Calculated properties

When FeNi<sub>9</sub>Zn<sub>2</sub> (space group P4/mmm) (at a pressure of 7.5 GPa) is calculated with PBEsol+DMFT, the computed band gap is 0.00 eV.
When Be<sub>2</sub>GeSb<sub>4</sub>Si (space group I-4) is calculated with r²SCANh, the computed band gap is 0.56 eV.
We ran HSE06@PBE on zinc carbodiimide (ZnCN<sub>2</sub>) (space group I-42d) and found that its computed band gap is 4.88 eV. In the lab, it shows a band gap of 4.32 eV (indirect gap).
We ran DFT (LDA) on InGa3As3Sb (space group P3m1) (on the lattice of InGa3P3Sb) and found that its computed band gap is 0.00 eV.